Task: estimate the PET-OMATPES (a learned potential that was trained on r2SCAN), at its own relaxed structure and not DFT's result for iridium germanide (IrGe) in Pnma.
Answer: heat of formation -0.35 eV atom⁻¹
As measured, IrGe (Pnma) has a formation enthalpy of -66.2 kJ/mol (by direct synthesis calorimetry).

Task: estimate the DFT (PBE) result for cubic perovskite CsCaCl3 in Pm-3m.
Answer: heat of formation -2.33 eV atom⁻¹

Q: What does HSEsol give for ErBiW2O9 in Pnma?
A: The heat of formation is -2.39 eV atom⁻¹.

Q: What does DFT (PBE) give for PrPt intermetallic in Pnma?
A: The heat of formation is -1.11 eV atom⁻¹.
Experiment gives PrPt (Cmcm) a formation enthalpy of -206.9 kJ/mol (298 K, high temperature calorimetry).

Q: What does HSEsol give for bismuth magnesium vanadium oxide (BiMg2VO6) in Pnma?
A: The heat of formation is -2.38 eV atom⁻¹.

Task: estimate the revPBE+D3 result for orthoferrite YbFeO3 in Pnma.
Answer: heat of formation -2.15 eV atom⁻¹

Task: estimate the PET-OMat (a learned potential that was trained on PBE), at its own relaxed structure and not DFT's result for pyrite-type MnTe2 in Pa-3.
Answer: heat of formation -0.16 eV atom⁻¹
When it is measured, the formation enthalpy is -30 kcal/mol (298 K).

Task: estimate the SCAN result for alpha-GeS.
Answer: heat of formation -0.26 eV atom⁻¹
Experimentally, GeS (Pnma) has a formation enthalpy of -69 kJ/mol, or -0.358 eV/atom (orthorhombic).

Task: estimate the LAK result for CrB-type YSi in Cmcm.
Answer: heat of formation -0.80 eV atom⁻¹
As measured, it has a formation enthalpy of -135 kJ/mol (298 K).

Task: estimate the r2SCANh result for potassium niobium oxide (KNbO3) in Pm-3m.
Answer: heat of formation -2.77 eV atom⁻¹
Experimentally, KNbO3 (orthorhombic perovskite, Amm2) has a formation enthalpy of -1336 kJ/mol (powder, 298 K, oxide melt solution calorimetry with thermochemical cycle).

Q: What does vdW-DF2 give for perovskite YTiO3 in Pnma?
A: The heat of formation is -3.56 eV atom⁻¹.

Q: What does rev-vdW-DF2 give for tin niobium oxide (SnNb2O6) in C2/c?
A: The heat of formation is -2.54 eV atom⁻¹.

Task: estimate the PBE+D3 result for perovskite KCoF3.
Answer: heat of formation -2.23 eV atom⁻¹

Q: What does DFT (PBEsol) give for delafossite LaCuO2 in R-3m?
A: The heat of formation is -2.31 eV atom⁻¹.

Q: What does HSE06+D3 give for Sc3CrO6 in R-3?
A: The heat of formation is -3.47 eV atom⁻¹.

Q: What does DFT (PBE) give for barium gadolinium indium selenide (Ba2GdInSe5) in Cmc21?
A: The heat of formation is -1.65 eV atom⁻¹.

Q: What does RPBE give for zinc-blende CdSe in F-43m?
A: The heat of formation is -0.63 eV atom⁻¹.
Experiment gives CdSe (α, P63mc) a formation enthalpy of -136.4 kJ/mol (298.15 K, emf).

Task: estimate the r2SCAN, corrected for spin-orbit coupling result for Heusler Cu2NiSn.
Answer: heat of formation 0.08 eV atom⁻¹
When Cu2NiSn (alloy, Fm-3m) is measured, the formation enthalpy is -56.39 kJ/mol (298 K, tin solution drop calorimetry).

Q: What does r2SCAN+D4 give for sodium zinc tin sulfide (Na2ZnSn2S6) in Fdd2?
A: The heat of formation is -0.86 eV atom⁻¹.

Task: estimate the DFT (PBEsol) result for trigonal Cs3Sb2Cl9 in P321.
Answer: heat of formation -1.49 eV atom⁻¹

Task: estimate the revPBE result for TiFe in Pm-3m.
Answer: heat of formation -0.39 eV atom⁻¹
In experiments on TiFe (Pm-3m), the formation enthalpy is -0.233 eV per atom (at 298 K, by solution calorimetry).

Task: estimate the HSE06, corrected for spin-orbit coupling result for Pb2V2O5(SeO3)2 in P-1.
Answer: heat of formation -1.52 eV atom⁻¹

Q: What does optB86b-vdW give for zircon (ZrSiO4)?
A: The heat of formation is -3.31 eV atom⁻¹.
In experiments on ZrSiO4 (I41/amd), the formation enthalpy is -2033.4 kJ/mol, or -3.5125 eV/atom (zircon, 298 K).

Q: What does BEEF-vdW give for wurtzite CdS?
A: The heat of formation is -0.67 eV atom⁻¹.
When it is measured, the formation enthalpy is -161.9 kJ/mol (single crystal, 298 K).

Task: estimate the B3LYP result for BaSO4 in Pnma.
Answer: heat of formation -2.35 eV atom⁻¹
Experimentally, it has a formation enthalpy of -1473.6 kJ/mol (barite, 298 K).

Task: estimate the revPBE result for barium iron fluoride (BaFeF4) in Cmc21.
Answer: heat of formation -2.81 eV atom⁻¹

Q: What does DFT (PBEsol) give for rhombohedral LaAlO3 in R-3c?
A: The heat of formation is -3.40 eV atom⁻¹.
As measured, LaAlO3 (R-3c) has a formation enthalpy of -1801.6 kJ/mol (perovskite, 298 K).

Q: What does HSE06 hybrid DFT give for diopside (CaMgSi2O6) in C2/c?
A: The heat of formation is -3.04 eV atom⁻¹.
Experiment gives it a formation enthalpy of -3203.2 kJ/mol, or -3.3199 eV/atom (diopside, 298 K).

Task: estimate the HSEsol result for fluorite-type SrCl2.
Answer: heat of formation -2.72 eV atom⁻¹
Measurements on it find a formation enthalpy of -828 kJ/mol.

Q: What does optB88-vdW give for AuGa2 in Fm-3m?
A: The heat of formation is -0.22 eV atom⁻¹.

Task: estimate the HSEsol result for YAg in Pm-3m.
Answer: heat of formation -0.34 eV atom⁻¹
Experimentally, YAg (Pm-3m) has a formation enthalpy of -53.6 kJ/mol.

Task: estimate the vdW-DF3-opt2 result for aluminum tungsten oxide (Al2W3O12) in Pbcn.
Answer: heat of formation -2.55 eV atom⁻¹